First-principles data

Calculations on rhombohedral MnSbS$_3$ (space group R-3, No. 148) (ε$_{biax}$ = -0.8% in the (0001) plane) with rVV10 yield an atomic volume of 21.0 Å3/atom.
Calculations on tetragonal NbScCa$_2$O$_6$ (space group P4/mmm, No. 123) with MACE-MPA-0 (machine-learned potential) yield an atomic volume of 13.3 Å3/atom.
Calculations on cubic Bi$_4$GaAl$_3$ (space group P-43m, No. 215) (ε$_{biax}$ = +0.5% in the (001) plane) with PET-MAD-S 1.6 (machine-learned potential) yield an atomic volume of 32.5 Å3/atom.
Calculations on orthorhombic tridymite (SiO$_2$) (space group C222$_1$, No. 20) (ε$_{biax}$ = -0.75% in the (001) plane) with MACE-MPA-0 (machine-learned potential) yield an atomic volume of 15.6 Å3/atom. Experiment gives unstrained SiO2 (C2221) a volume of 15.08 Å³/atom (diffraction).
With MACE-MPA-0 (machine-learned potential), we obtain for orthorhombic TiZrHf$_2$O$_8$ (space group Pmm2, No. 25) an atomic volume of 20.3 Å3/atom.
Calculations on orthorhombic ZnMg$_5$Se$_6$ (space group Cmmm, No. 65) with MACE-MPA-0 (machine-learned potential) yield an atomic volume of 20.6 Å3/atom.
Calculations on orthorhombic Sn$_2$Cu$_3$Co$_3$ (space group Amm2, No. 38) with SevenNet-l3i5 (machine-learned potential) yield an atomic volume of 13.6 Å3/atom.
Calculations on trigonal SnHfSSe$_3$ (space group P3m1, No. 156) (ε$_{biax}$ = +3% in the (0001) plane) with PET-OMAD-S+D3(BJ) (machine-learned potential) yield an atomic volume of 23.6 Å3/atom.
Calculations on trigonal Ti$_2$Sn$_2$S$_7$Se (space group P3m1, No. 156) with PET-OMat-S+D3(BJ) (machine-learned potential) yield an atomic volume of 20.9 Å3/atom.
With PBE, we obtain for orthorhombic Sn$_3$SiGe$_2$ (space group Imm2, No. 44) (ε$_{biax}$ = -2% in the (001) plane) an atomic volume of 28.7 Å3/atom.
Calculations on MnFe2PdNi12 (space group R-3m) with r²SCAN yield an atomic volume of 11.2 Å3/atom.
With PBE+U, we obtain for Rb4NaFeO4 (space group Pmmn) an atomic volume of 22.9 Å3/atom.
With r²SCAN+D3(BJ)+SOC, we obtain for cubic WTa$_3$C$_4$ (space group Pm-3m, No. 221) an atomic volume of 10.8 Å3/atom.
With PBE+D3(BJ), we obtain for α-HgI$_2$ (ε$_{biax}$ = -2.4% in the (001) plane) an atomic volume of 39.4 Å3/atom. Measurements on unstrained HgI2 (P42/nmc) find a volume of 39.46 Å³/atom (diffraction).
Calculations on rhombohedral Zn$_3$Mg$_5$SSe$_7$ (space group R3m, No. 160) with PBEsol yield an atomic volume of 24.2 Å3/atom.
With PET-OMat-S (machine-learned potential), we obtain for monoclinic Ti$_3$WSi$_2$Ge$_2$ (space group Pm, No. 6) (ε$_{biax}$ = -3.6% in the (001) plane) an atomic volume of 14.7 Å3/atom.
Calculations on cubic TiGeO$_4$ (space group F-43m, No. 216) (pressure: 6 GPa) with MACE-MPA-0+D3(BJ) (machine-learned potential) yield an atomic volume of 21.7 Å3/atom.
With r²SCAN, we obtain for Hf3SnC2 (space group P-3m1) an atomic volume of 18.3 Å3/atom.
With CHGNet 0.3.0 (machine-learned potential), we obtain for orthorhombic AlY$_2$N$_3$ (space group Immm, No. 71) an atomic volume of 12.9 Å3/atom.
With PET-OMat-S (machine-learned potential), we obtain for hexagonal AgCo$_3$ (space group P-6m2, No. 187) an atomic volume of 12.7 Å3/atom.
With PBEsol, we obtain for rhombohedral AlYO$_3$ (space group R-3c, No. 167) (initial space group R-3c) an atomic volume of 10.1 Å3/atom. When AlYO3 (P63/mmc) is measured, the volume is 12.34 Å³/atom (diffraction).
Calculations on cubic GaTi$_2$S$_4$ (space group Fd-3m, No. 227) (pressure: 9 GPa) with SevenNet-l3i5 (machine-learned potential) yield an atomic volume of 17.6 Å3/atom.
Calculations on tetragonal Nb$_2$ZrHfO$_8$ (space group P-4m2, No. 115) (ε$_{biax}$ = -1.5% in the (001) plane) with PBE yield an atomic volume of 10.8 Å3/atom.
Calculations on tetragonal ZrHfSi$_2$O$_8$ (space group I-4, No. 82) with MACE-MPA-0+D3(BJ) (machine-learned potential) yield an atomic volume of 9.9 Å3/atom.
Calculations on orthorhombic Ga$_3$PSb$_2$ (space group C222, No. 21) with MACE-MPA-0 (machine-learned potential) yield an atomic volume of 26.4 Å3/atom.
Calculations on tetragonal SnSi$_3$ (space group P-4m2, No. 115) with r²SCAN yield an atomic volume of 23.4 Å3/atom.
With PBE+D3(BJ), we obtain for hexagonal Ga$_2$SeS (space group P-6m2, No. 187) an atomic volume of 22.8 Å3/atom.
With PBEsol, we obtain for MgCdZn2O4 (space group P3m1) (-1.5% biaxial strain in the (0001) plane) an atomic volume of 12.7 Å3/atom.
With PBEsol, we obtain for orthorhombic Ga$_2$AlPAs$_2$ (space group Imm2, No. 44) an atomic volume of 22.3 Å3/atom.
With r²SCAN, we obtain for hexagonal SiSe$_2$ (space group P6$_2$22, No. 180) an atomic volume of 31.7 Å3/atom. Measurements on SiSe2 (Ibam) find a volume of 28.28 Å³/atom (diffraction).
Calculations on tetragonal Al$_2$GaScN$_4$ (space group P-42m, No. 111) (ε$_{biax}$ = +1.6% in the (001) plane) with PBE yield an atomic volume of 12.2 Å3/atom.
Calculations on monoclinic TlKH$_4$N$_2$ (space group Pm, No. 6) with LDA yield an atomic volume of 12.3 Å3/atom.